Computed values

When theta-Al2O3 (+2.4% uniaxial deformation along [100]) is calculated with DFT-HSE06, the computed E_g^dir is 6.759 eV. Experiment gives unstrained Al2O3 (α (sapphire), R-3c) a band gap of 8.8 eV.
When ZnTe in F-43m (+1.5% shear strain between [110] and [001]) is calculated with DFT-HSE06, the computed E_g^dir is 2.179 eV. In the lab, unstrained ZnTe (F-43m) shows a band gap of 2.39 eV (2 K).
We ran LMBJ on CaSnO3 in Cmcm (+1% uniaxial deformation along [100]) and found that its computed E_g^dir is 4.576 eV.
When CuCdAlS3 in Cm is calculated with DD-r2SCANH+SOC, the computed E_g^dir is 2.271 eV.